Calculated properties

Task: estimate the PBEsol result for RbMgF3 [Pm-3m].
Answer: atomic volume 13.4 A^3/atom

Task: estimate the r2SCAN+D3(BJ) result for K₂Hg₃Ge₂S₈ [C2].
Answer: harmonic mean of the directional hole effective masses 0.792 mₑ

Task: estimate the mBJ result for InGa₃Al₂N₆ [Cm] (+2% biaxial strain parallel to (001)) (remark: doubtful).
Answer: harmonic mean of the directional hole effective masses 0.833 mₑ

Task: estimate the PW91 result for GeSb₂S₄ [I4̄m2].
Answer: lowest Γ-point phonon frequency excluding acoustic modes (imaginary reported as negative) -163.6 1/cm

Q: What does SevenNet-0 (machine-learned potential) give for HgMg3S4 [Cm]?
A: The lowest Γ-point phonon frequency excluding acoustic modes (imaginary reported as negative) is 47.46 1/cm.

Experiment gives unstrained AlTaO4 (Pbcn) a volume of 10.06 Å³/atom (diffraction).
Q: What does PBEsol give for aluminum tantalate (AlTaO₄) [Pbcn] (-1% biaxial strain parallel to (001))?
A: The atomic volume is 9.9 A^3/atom.

Q: What does optB88-vdW give for W₃VS₅Se₃ [P3m1]?
A: The N(E) within ~0.4 eV of EF is 0.172 states/eV per atom, the spin polarization ratio near the Fermi energy is -21.08 % and the largest atomic spin magnetic moment is 0.891 μB.

Q: What does PBE give for a two-dimensional crystal of GST124 (GeSb₂Te₄)?
A: The E_form is -0.10 eV atom⁻¹.

Task: estimate the r2SCAN result for Au₂Ag₇Sn₃ [Amm2].
Answer: a 9.561 angstrom, unit cell dimension b 3.058 angstrom, unit-cell edge length c 16.03 angstrom, density 10.67 g/cm³, average nearest-neighbor distance 2.913 angstrom and shortest Sn–X distance (X in the first shell) 3.049 angstrom

Q: What does PET-MAD-S 1.6 (machine-learned potential) give for ZrPbSi₂O₈ [Pmmm] (under an applied pressure of 7.5 GPa)?
A: The atomic volume is 10.5 A^3/atom.

Task: estimate the PBEsol result for titanium orthosilicate (TiSiO₄) [F4̄3m] (under an applied pressure of 1.5 GPa) (remark: doubtful).
Answer: electron effective mass 3.48 mₑ

Task: estimate the HSEsol result for Ag4Br3Cl [Pm-3m].
Answer: computed band gap Eg 1.83 eV

Q: What does PBE+D3(BJ) give for BiSbS3 [C2/m]?
A: The computed band gap Eg is 0.52 eV.

Q: What does PBE give for SrFeCO₂ [P4/mmm] (uniaxial [001] strain of -0.75%)?
A: The atomic volume is 11.9 A^3/atom.

Q: What does PBEsol give for Pt2Pb7Sn [Cm] (-1% biaxial strain in the (001) plane)?
A: The first-shell Pt bond distance (max.) is 2.934 angstrom and the ε⊥ (normal to the (001) plane) is 0.962 %.

Task: estimate the PBEsol result for ordered BaZr₀.₅Ti₀.₅O₃ [P4mm] (-3% biaxial (110) strain at constant perpendicular cell length).
Answer: lowest Γ-point phonon frequency excluding acoustic modes (imaginary reported as negative) 101.7 1/cm